Within MACE-MPA-0 (machine-learned potential), FeKCl₃ (space group Pnma) (+1.5% biaxial strain in the (010) plane) is found to have a strain energy of 1.412 meV per atom and a ⟨σ_∥⟩ (tension positive) of 0.597 GPa.

Within HSE06@PBE, AlGa₂InO₆ (space group Cm) (+3% uniaxial strain along [010]) is found to have a theoretical band-gap energy of 3.92 eV.

manganese aluminate spinel (-0.8% biaxial strain in the (001) plane) was studied in DFT (PBEsol), where its magnetic moment per atom equals 0.00 μB/atom.

SnWS₄ (space group P3m1) was studied in DFT (LDA) (remark: doubtful: it includes the strain energy of another functional's geometry), where its formation enthalpy equals -0.52 eV atom⁻¹.

AlInPAs (space group Pmm2) was studied in GW (G0W0@PBEsol), where its theoretical direct gap E_g,dir equals 1.786 eV.

Al5BN3P3 (space group Cm) (at 12 GPa) was studied in PET-OMat-S (machine-learned potential), where its mean atomic volume equals 12.2 Å3/atom.

CuAl (space group P3m1) was studied in DFT (PBEsol), where its mean atomic volume equals 13.5 Å3/atom. In experiments on CuAl (C2/m), the volume is 14.03 Å³/atom (diffraction).

In2AlGaO6 (space group R3) was studied in r²SCAN0, where its theoretical direct gap E_g,dir equals 5.198 eV.